* NbVSe4 in P21/c, spins ferromagnetic: HSEsol largest atomic spin magnetic moment 1.803 μ_B
* Hf2PbBaO6 in P4/mmm: MACE-MPA-0 (machine-learned potential) frequency of the lowest Γ-point optical mode (negative values denote imaginary frequencies) -78.51 cm^-1
* rock-salt SnTe in Fm-3m: rVV10 atomic volume 34 Å³/atom [experimental value: volume 31.45 Å³/atom (diffraction)]
* Co3Mn in P-6m2: DFT-PBE calculated band gap Eg 0.0 eV
* BeAgAs in P63/mmc: DFT-PBEsol (remark: doubtful; without LO-TO splitting) highest optical phonon frequency at Γ 685 cm^-1
* ordered Si2.5Ge0.5C2 in R3m, at 12 GPa: DFT-PBEsol calculated band gap Eg 0.0 eV
* CsCl-type MgLu: vdW-DF-cx DOS near EF (about ±0.2 eV) 1.120 states/eV per atom, ⟨vF⟩ 3.590 10⁵ m/s, Hill-averaged shear modulus GH 23.89 GPa, Hill-averaged Young's modulus 61.26 GPa, c11 55.94 GPa, c12 42.30 GPa
* ordered Rb0.5K0.5Re2As2 in C2/m, +1.5% biaxial strain in the (010) plane: DFT (LDA) unit-cell edge length a 15.32 Å, unit cell dimension b 3.908 Å, cell parameter along the c axis 7.398 Å, ρ_calc 8.966 g/cm^3, avg. NN distance rNN 2.670 Å, shortest center-to-vertex distance in the Re coordination polyhedron 2.481 Å
* PbSi5C3Ge3 in P3m1, +2.25% uniaxial strain along [1-100], other dimensions held: DFT-r2SCAN DOS near EF (about ±0.4 eV) 0.085 states/eV per atom
* BiAl2Ni4Sb in Pm, +1% uniaxial strain along [001]: AM05 atomic volume 15 Å³/atom
* Al6P2AsSb3 in Pmm2: PBE0 calculated minimum direct band gap 2.202 eV
* gamma-titanium monohydride in P42/mmc: DFT-PBE E_form -0.4 eV per atom
* Mg4Cd3O7 in Imm2, +1% uniaxial strain along [010], other dimensions held: DFT-r2SCAN harmonic average of the effective mass of holes over crystal directions 1.507 m0, strain energy per atom 0.668 meV atom⁻¹, uniaxial normal stress (compression negative) 1.850 GPa
* Nb2TaZrN4 in R-3m: DFT-PBEsol atomic volume 11 Å³/atom
* Cs2CuMnF6 in R3m: DFT-r2SCAN net magnetization 0.1 Bohr magnetons per atom
* LuYO3 in R32, -1% biaxial strain in the (11-20) plane: SevenNet-0 (machine-learned potential) atomic volume 14 Å³/atom
* Al3NiCo in R3m, -3% biaxial strain in the (0001) plane: PET-OMat-S (machine-learned potential) atomic volume 13 Å³/atom
* NaMgF3 in Pm-3m: PBE+D3(BJ) bulk modulus B 76 GPa [experimental value: NaMgF3 (Pnma): bulk modulus 75.6 GPa (single crystal, Brillouin scattering)]
* InPb2SbO6 in P4/mmm: HSE06@PBE calculated minimum direct band gap 2.698 eV
* antifluorite magnesium silicide, on the lattice of Mg2Ge: TPSS calculated minimum direct band gap 1.933 eV [experimental value: unstrained Mg2Si (antifluorite, Fm-3m): smallest direct gap 2.27 eV (E0 transition at k = 0, tentative assignment, electroreflectance)]
* delafossite CuScO2 in R-3m, +1.2% uniaxial strain along [0001]: rigid-ion Morse (force field) strain energy per atom 2.628 meV atom⁻¹, uniaxial normal stress (compression negative) 5.471 GPa
* VCaAsO6 in Cm, +1% biaxial strain in the (001) plane, other dimensions held: DFT-HSE06 calculated minimum direct band gap 3.918 eV
* BiSb3Se6, two-dimensional structure: DFT-PBEsol calculated band gap Eg 0.5 eV
* HfSnO4 in P-421m, +3% uniaxial strain along [110], other dimensions held: DFT-r2SCAN calculated band gap Eg 3.1 eV